GeZnO2 (space group P3m1) / HSE06 / computed Eg (direct) 1.634 eV
Ga2Al3As4Sb (space group R3m) / LDA (remark: doubtful: the gap is so narrow that the bands may be crossed or inverted) / computed Eg (direct) 0.095 eV
Pb2SiGeN4 (space group P3m1), +1% biaxial strain in the (0001) plane / PBE+D3(BJ) / computed Eg (direct) 1.420 eV
PbGeSi14 (space group P-42m) / PBE / computed Eg (direct) 0.203 eV
rock salt NaF / GW (G0W0@LDA) / computed Eg (direct) 10.67 eV; vs measured: band gap 11.5 eV (approximate)
Cd3HgS3Se (space group Pm), +1.5% uniaxial strain along [001] / PBE / computed Eg (direct) 0.396 eV
ScInAl4N6 (space group Cm), -0.75% biaxial strain in the (010) plane / PBEsol / computed Eg (direct) 2.912 eV
CrMoO6 (space group P2_1/m) / PBE / computed Eg (direct) 1.612 eV
2H-SiC (space group P6_3mc), started as wurtzite / LDA / computed Eg (direct) 3.911 eV; vs measured: SiC (3C, F-43m): smallest direct gap 6.0 eV (298 K)
AgLiTa2O6 (space group Cmmm), at 6 GPa / LDA / computed Eg (direct) 1.414 eV
beta-Si3N4, +2.4% uniaxial strain along [1-100], other dimensions held / GFN1-xTB (tight binding) / computed Eg (direct) 4.923 eV; vs measured: unstrained Si3N4 (cubic spinel, Fd-3m): band gap 4.8 eV (powder, soft X-ray absorption and emission spectroscopy)
CdZnTe2 (space group R3m) / mBJ / computed Eg (direct) 1.765 eV
ScGe2SbTe5 (space group P3m1), -1% biaxial strain in the (0001) plane / PBEsol0 / computed Eg (direct) 1.278 eV
RbKTiCl6 (space group F-43m), +1% uniaxial strain along [001] / GW (G0W0@PBEsol) / computed Eg (direct) 4.692 eV
Ga5N2As3 (space group C2), -1% biaxial strain in the (100) plane / PBEsol / computed Eg (direct) 0.363 eV
MgZr2O5 (space group Cmcm), -0.75% biaxial strain in the (001) plane / PBE / computed Eg (direct) 4.540 eV